Simulation summary

NiSn(BO3)2 (space group R-3) by r²SCAN+U => density 5.17 g/cm³, energy above competing phases -30 meV/atom
LaRhIn$_{2}$ (space group Cmcm), (0 2 1) surface plane by r²SCAN => surface energy 0.92 J/m²
HoFeO$_{3}$ (space group Pnma) by r²SCAN+U (remark: 4f moments left out) => largest atomic moment 3.93 μB, magnetisation 0.00 T, lead of parallel spins over the best other order -205 meV per magnetic atom; vs observed: ordered moment = 7.25 μB (for Ho, 1.25 K), saturation magnetisation = 0.00917 T (orthoferrite, weak net moment of canted antiferromagnet)
GdGa$_{4}$ (space group Imma) by r²SCAN => largest atomic moment 7.09 μB, magnetisation 0.00 T, size of the spin polarisation at Fermi level 0.00 %, lead of parallel spins over the best other order -21 meV per magnetic atom
Ga$_{7}$AlAs$_{8}$ (space group F$\bar{4}$3m) by HSE06 => complexity factor of the holes in HSE06 2.0, hole mass in HSE06, in the lightest direction 0.41 mₑ, hole mass in HSE06, in the heaviest direction 0.41 mₑ, least vertical distance from the holes' band to the next, near its edge, in HSE06 0.00 eV, assured complexity factor of the holes in HSE06 2.0, assured density-of-states mass of the holes in HSE06 0.63 mₑ
SrCu$_{2}$O$_{2}$ (space group I4$_{1}$/amd) by r²SCANh => volume 14.6 Å³ per atom
LaCo$_{2}$Ge$_{2}$ (space group I4/mmm), double counting: fixed, kelvin: 600 by r²SCAN+DMFT at 600 K with a fixed double counting => magnetic ions' share of the states at the poorer edge of the gap by DMFT, taken as 0 if there is no gap or a wide band sets it 0.00 %
RbCeCuTe$_{4}$ (space group P4/nmm), (1 1 0) surface plane by r²SCAN+rVV10 (remark: perhaps lowered by a distortion) => surface energy 0.50 J/m²
Ag$_{8}$Hg$_{3}$RhGe$_{4}$Te$_{8}$S$_{8}$ (space group P1) by r²SCAN => formation energy -0.17 eV per atom
YZr$_{5}$N$_{4}$ (space group C2/m), dilute Sr solute by r²SCAN => heat of solution of Sr 1.96 eV, heat of solution of Sr at saturation 1.96 eV, change of volume by one atom of Sr 8.4 Å³
famatinite Cu3SbS4 (space group I-42m), (112) surface by r²SCAN+rVV10 => surface energy 0.48 J/m²
rutile ZnF$_{2}$, non-spin-polarized by r²SCAN+rVV10 => volume 11.4 Å³ per atom; vs observed: ZnF2 (P42/mnm): volume = 11.56 Å³/atom (293 K, diffraction)